DFT results

Sn<sub>2</sub>Cr (#181) by PBE (remark: not the ground state) -> theoretical VBM–CBM gap 0.00 eV
wurtzite gallium antimonide (#186), uniaxial ε_[11-20] = -1.5%, ε<sub>⊥</sub> = 0 by PW91 (remark: doubtful: differences from other cells or methods may come from unequal k-meshes, smearings or other settings) -> lowest zone-centre optic mode frequency (negative when imaginary) 41.70 cm⁻¹
wurtzite gallium nitride, -1.5% (11-20) biaxial strain by MACE-MPA-0+D3(BJ) (machine-learned potential) (remark: without LO-TO splitting) -> ω<sub>max</sub>(Γ) 693 cm⁻¹ [experiment: unstrained GaN (P63mc): highest zone-centre phonon = 692 cm⁻¹ (300 K, inelastic x-ray scattering)]
B<sub>4</sub>PN<sub>3</sub> (#215) by PBEsol -> ΔH<sub>f</sub> -0.66 eV/atom
AuSbAsCl (#160) by PET-MAD-S 1.6 (machine-learned potential) -> mean atomic volume 25.6 A^3/atom
NaLiMn2O4 (P2) by SevenNet-0+D3(BJ) (machine-learned potential) -> G<sub>VRH</sub> 37.97 GPa, polycrystalline Young's modulus (Hill) 101.0 GPa, ν (Hill average) 0.329, longitudinal sound speed in the polycrystalline material 6.034 km s⁻¹, transverse sound velocity v<sub>t</sub> of the polycrystalline aggregate 3.044 km s⁻¹, Debye temperature from elastic constants 466.7 K
Ti<sub>2</sub>SnBa<sub>3</sub>O<sub>9</sub> (#123), [001] axis strained uniaxially by +0.8% by PBE -> length of lattice vector a 4.083 angstrom, lattice parameter c 12.32 angstrom, crystal density 6.226 g/cc, mean nearest-neighbour (NN) spacing 2.190 angstrom, minimum distance from Sn to its nearest neighbors 2.042 angstrom, first-shell Sn bond distance (max.) 2.159 angstrom
ordered ZnIn<sub>0.5</sub>Al<sub>1.5</sub>O<sub>4</sub> (#8) by PBE -> electron effective mass m* 0.28 m0